TaFeS₄ [P6̄m2, hexagonal] / PBE+D3(BJ) / atomic volume: 17.3 A^3/atom
ordered AlAs₀.₅Sb₀.₅ [R3m, rhombohedral], -1% equibiaxial strain in (112̄0) / PET-OMAD-S (machine-learned potential) / atomic volume: 25.6 A^3/atom
NbTaO₅ [C2/m, monoclinic], P = 2 GPa / r2SCAN / atomic volume: 13.7 A^3/atom
Hf2ZrTiO8 [C222] / PBEsol / atomic volume: 13.3 A^3/atom
WO3 [Pm-3m], -1% uniaxial strain along [001] / rev-vdW-DF2 / atomic volume: 13.6 A^3/atom; vs experiment: unstrained WO3 (P21/c): volume = 13.22 Å³/atom (diffraction)
zinc sulfide (ZnS) [P3m1, trigonal] / r2SCAN / atomic volume: 19.6 A^3/atom; vs experiment: ZnS (8-layer polytype, P63mc): volume = 19.71 Å³/atom (diffraction)
Sn₂PbBaO₆ [Amm2, orthorhombic] / PBE / atomic volume: 14.5 A^3/atom
MgZnO2 [P3m1], -1% biaxial strain in the (10-10) plane / PBE / atomic volume: 12.2 A^3/atom
SiGe [P3m1] / r2SCAN / atomic volume: 21.4 A^3/atom
orthorhombic zinc germanium nitride, -0.5% equibiaxial strain in (001) / PBE / atomic volume: 11.7 A^3/atom; vs experiment: unstrained ZnGeN2 (Pna21): volume = 11.40 Å³/atom (diffraction)
SnGe [R-3m], +2% biaxial strain in the (0001) plane / GFN1-xTB (tight binding) / atomic volume: 29.3 A^3/atom
ordered Mg₀.₄Zn₀.₆O [Imm2, orthorhombic], +3% equibiaxial strain in (010) / rigid-ion Morse (force field) / atomic volume: 12.2 A^3/atom